First-principles data

formula  space group  system  theory  result  expt.
Sn2S3Se  P1, #1  -  PBE+D3(BJ)  lattice constant a 3.708 Å; lattice constant b 6.415 Å; lattice constant c 12.32 Å  -
antimony selenide iodide  Pnma, #62  -  PBE+D3(BJ)  lattice constant a 8.628 Å; lattice constant b 4.110 Å; lattice constant c 10.39 Å; density 5.907 g/cm³; mean distance to the nearest neighbour 2.819 Å; mean distance from Se to its 3 nearest neighbours 2.750 Å  a = 8.708, b = 4.131, c = 10.422 Å (on the paper's own axes), density 5.88 g/cm³ (298 K, X-ray)
CdZnSe2  R3m, #160  indium-for-zinc substitution, substitution level 1/7  PBE  lattice constant a 4.257 Å; lattice constant c 20.84 Å; mean distance from the doped site to its 4 nearest neighbours 2.745 Å; change in volume per atom 3.027 %  -
In  Fm-3m  Hg substituting for In, 1 in 27  LDA  lattice constant a 4.610 Å; mean distance from the doped site to its 12 nearest neighbours 3.245 Å; change in volume per atom -0.380 %  -
InGaS3  R3c, #161  zinc-for-indium substitution, substitution level 1/6  PBE  lattice constant a 6.408 Å; lattice constant c 17.24 Å; mean distance from the doped site to its 6 nearest neighbours 2.546 Å; change in volume per atom -1.413 %  -
CoNi2TeO6  R3, #146  -  PBE  lattice constant a 5.164 Å; lattice constant c 13.97 Å  -
SiGe3O8  C2, #5  indium-for-silicon substitution, substitution level 1/4  PBEsol  lattice constant a 7.116 Å; lattice constant b 7.083 Å; lattice constant c 7.146 Å; mean distance from the doped site to its 4 nearest neighbours 2.021 Å; change in volume per atom 1.838 %  -
Mg5Zn2O7  C2/m, #12  copper-for-magnesium substitution (site 1 of 3), 20% Cu-doped  PBE  lattice constant a 10.07 Å; lattice constant b 3.060 Å; lattice constant c 8.948 Å; mean distance from the doped site to its 6 nearest neighbours 2.171 Å; change in volume per atom 0.656 %  -
Zr2Ti3N5  R-3m, #166  tantalum-for-zirconium substitution, substitution level 1/8  PBEsol  lattice constant a 3.068 Å; lattice constant c 37.62 Å; mean distance from the doped site to its 6 nearest neighbours 2.191 Å; change in volume per atom -0.682 %  -
Si2CGe  P-4m2, #115  -  PBEsol  lattice constant a 3.417 Å; lattice constant c 5.103 Å  -
PbSi11  P3m1  Al substituting for Si (site 5 of 11), 1 in 44  PBEsol  lattice constant a 3.911 Å; lattice constant c 19.43 Å; mean distance from the doped site to its 4 nearest neighbours 2.414 Å; change in volume per atom 0.734 %  -
AlGaN2  P3m1, #156  -  PBEsol  lattice constant a 3.148 Å; lattice constant c 10.19 Å  -
SnGeTe4  -  2D sheet  r²SCAN  lattice constant a 3.961 Å; lattice constant b 6.954 Å; mean distance to the nearest neighbour 2.855 Å; height between the outermost atoms 3.521 Å; mean distance from Te to its 3 nearest neighbours 2.882 Å  -
Cd3ZnSe2Te2  Cmm2  -  PBEsol  lattice constant a 8.714 Å; lattice constant b 8.778 Å; lattice constant c 6.160 Å; density 5.750 g/cm³; mean distance to the nearest neighbour 2.584 Å; mean distance from Se to its 4 nearest neighbours 2.614 Å  -
elemental antimony  Fm-3m, #225  -  PBE  lattice constant a 4.793 Å; density 7.346 g/cm³; mean distance to the nearest neighbour 3.389 Å; mean distance from Sb to its 12 nearest neighbours 3.389 Å  a = 4.61 Å (diffraction); Sb (alpha (grey), rhombohedral, R-3m): density 6.68 g/cm³ (298 K)
C1b AuMnSn  -  -  r²SCAN  lattice constant a 6.348 Å  a = 6.333 Å (powder X-ray diffraction)
fcc iridium  -  -  PBEsol  lattice constant a 3.833 Å; density 22.67 g/cm³; mean distance to the nearest neighbour 2.710 Å; mean distance from Ir to its 12 nearest neighbours 2.710 Å  a = 3.83 Å, density 22420 kg/m³ (at STP)
CdZnO2  R-3m  Cl substituting for O, 7.14% Cl  r²SCAN  lattice constant a 3.231 Å; lattice constant c 15.92 Å; mean distance from the doped site to its 6 nearest neighbours 2.572 Å; change in volume per atom 6.058 %  -
W3Mo2Si10  Fmmm  -  PBE  lattice constant a 4.561 Å; lattice constant b 7.869 Å; lattice constant c 22.80 Å; density 8.311 g/cm³; mean distance to the nearest neighbour 2.607 Å; shortest distance between two atoms 2.597 Å  -
α-hafnium nitride bromide  -  -  PBE+D3(BJ)  lattice constant a 3.561 Å; lattice constant b 4.117 Å; lattice constant c 8.638 Å; density 7.145 g/cm³; mean distance to the nearest neighbour 2.332 Å; mean spacing of the layers 8.638 Å  a = 3.561, b = 4.117, c = 8.644 Å (diffraction, on the paper's own axes)
CaGaN  P4/nmm, #129  carbon-for-nitrogen substitution, substitution level 1/8  PBEsol  lattice constant a 3.543 Å; lattice constant c 7.523 Å; mean distance from the doped site to its nearest neighbour 1.861 Å; change in volume per atom 1.381 %  -
zinc silicon diphosphide  R3m, #160  germanium-for-phosphorus substitution (next to 1 Si and 3 Zn), substitution level 1/14  PBEsol  lattice constant a 3.768 Å; lattice constant c 18.60 Å; mean distance from the doped site to its 4 nearest neighbours 2.341 Å; change in volume per atom 0.748 %  -
Li2CdSiGe2  R3m, #160  -  PBE  lattice constant a 4.345 Å; lattice constant c 21.24 Å  -
zinc-blende ZnSe  F-43m  Ga substituting for Zn, 1 in 16  PBEsol  lattice constant a 5.669 Å; mean distance from the doped site to its 4 nearest neighbours 2.555 Å; change in volume per atom 1.574 %  -